Calculated properties

PBEsol gives PtPdSi2 in Pmc21 a formation energy from the elements of -0.68 eV per atom.

PBE gives Co2NiSi6(100) in Immm (7.5 Å thick layer) a density of states within about 0.2 eV of the Fermi energy of 0.516 states/eV per atom.

PBE gives MgZn3O4 in Pm-3m a computed largest energy gap near the Fermi level of 0.993 eV and a computed energy gap between occupied and unoccupied states of 0.993 eV. In experiments on MgZn3O4 (alloy, P63mc), the band gap is 3.83 eV (film, optical absorption).

PBEsol gives a neutral missing oxygen atom in K2MoO4 in Fd-3m (supercell size: 28 atoms, reference: pure elements) a formation energy of 5.19 eV.

PET-OMat-S (machine-learned potential) predicts that CoCu(100) in C2/m (16.5 Å thick layer) has a surface energy of 1.63 J/m².

PBEsol gives wurtzite AlP(11-20) (7.7 Å thick layer) an average nearest-neighbor distance of 2.325 Å, a film thickness t from the outermost nuclear positions of 6.157 Å and a smallest interatomic separation of 2.303 Å.

HSE06 gives MoSTe in R3m a computed minimum direct band gap of 1.842 eV.

PET-MAD-S 1.6 (machine-learned potential) gives AlSb in F-43m an average volume per atom of 29.5 Å³/atom. As measured, AlSb (F-43m) has a volume of 28.86 Å³/atom (diffraction).